First-principles data

Formula & Symmetry & Theory & Volume [Å³ per atom] & experiment \\
\hline
TaWMoSi₆ & I4mm, No. 107 & r2SCAN & 13.7 & - \\
ZrW₂CrN₂ & P4mm, No. 99 & SevenNet-0 (machine-learned potential) & 12.0 & - \\
K3Ag3As2 & R-3m & PET-OMat-S (machine-learned potential) & 29.0 & volume 27.64 Å³/atom (diffraction) \\
Ca₂LaIr & Pnma, No. 62 & vdW-DF-cx & 28.8 & - \\
Si₂GeN₄ & P2₁/m, No. 11 & MACE-MPA-0 (machine-learned potential) & 11.2 & - \\
RbMo₃Se₃ & P6₃/m, No. 176 & SevenNet-l3i5 (machine-learned potential) & 25.7 & - \\
La₆ZnIn₅ & Cmmm, No. 65 & PBEsol & 28.9 & - \\
FePt5 & C2/m & PBEsol & 14.6 & - \\
Mg₃ZnCd₂S₃Se₃ & Cm, No. 8 & r2SCAN & 24.7 & - \\
Ba2SrV2O8 & R-3m & PET-OMAD-S+D3(BJ) (machine-learned potential) & 14.7 & - \\
rubidium hexafluorobromate & R3̄m, No. 166 & PBEsol & 16.8 & - \\
MgZrNi₂ & Fm3̄m, No. 225 & r2SCAN & 14.9 & - \\
Al₄TeS₃ & Pm3̄m, No. 221 & PBEsol & 19.1 & - \\
Ta₄AgAu & P1, No. 1 & r2SCAN & 17.8 & - \\
ScPt₂In & P4/mmm, No. 123 & PBEsol & 17.3 & - \\
W₃CrB₄ & Imm2, No. 44 & r2SCAN & 9.9 & - \\
Hf₂In₅ & P4/mbm, No. 127 & PBEsol & 22.6 & - \\
SrHgSn & P63mc & PET-MAD-S 1.6 (machine-learned potential) & 29.2 & - \\
Ti₂ZrMoSe₇Te & Pm, No. 6 & r2SCAN+rVV10 & 23.3 & - \\
Sr2CuSi2O7 & P-421m & r2SCAN & 13.9 & - \\
Cr₂Ni₅Rh & I4/mmm, No. 139 & OFR2 & 11.2 & - \\
MoCo₂Al & P4/mmm, No. 123 & PBEsol & 11.9 & - \\
Mo₁₂SnPb₃ & Fm3̄, No. 202 & PBEsol & 16.6 & - \\
Sc₄RhAu₂Ag & R3̄m, No. 166 & r2SCAN & 18.8 & - \\